Compound & Space group & Case & Functional & Calculated minimum direct band gap [eV] & experimental value \\
\hline
KScHf2O6 & Amm2, no. 38 & - & DFT-r2SCAN & 4.103 & - \\
ordered Ge1.5Si1.5N4 & Pm, no. 6 & +2.25% isotropic strain within the (001) plane & HSE06@PBE & 4.603 & - \\
wurtzite GaN & - & - & DFT-HSE06 & 2.762 & band gap = 3.36 eV (300 K, direct) \\
YCl3 & P6_3/m, no. 176 & - & HSE03 & 5.121 & - \\
ordered Hf0.5Ti0.5S2 & P-4m2, no. 115 & - & DFT-PBEsol & 0.303 & - \\
ZrS2 & P-3m1, no. 164 & - & DFT-HSE06 & 2.286 & - \\
Al2NP & P-6m2, no. 187 & - & r2SCAN+rVV10 & 1.277 & - \\
SnSe2 & - & 2D form & HSE03 & 1.643 & - \\
BaPbSn2O6 & Amm2, no. 38 & +2% isotropic strain within the (001) plane & DFT-PBEsol & 0.942 & - \\
ZrGeSi4N8 & R3m & +2% biaxial strain in the (11-20) plane, other dimensions held & DFT-PBEsol & 1.004 & - \\
SnBeSSe & P-6m2, no. 187 & at a pressure of 4 GPa & HSE06@PBE & 1.237 & - \\
ordered Sn0.25Si0.75O2 & C2, no. 5 & - & DFT-PBEsol & 3.540 & - \\
alpha-Ga2O3 & R-3c, no. 167 & - & revPBE & 3.127 & smallest direct gap = 5.3 eV (α (corundum)) \\
zinc-blende InP & F-43m & - & GW (G₀W₀@PBE) & 0.940 & band gap = 1.35 eV (cubic (-43m)) \\
ordered HgSe0.5Te0.5 & P2, no. 3 & - & HSE06@PBE & 0.917 & - \\
layered hexagonal AlN & P63/mmc & started as P63/mmc & r2SCAN0 & 5.790 & AlN (F-43m): smallest direct gap = 5.93 eV (film, spectroscopic ellipsometry) \\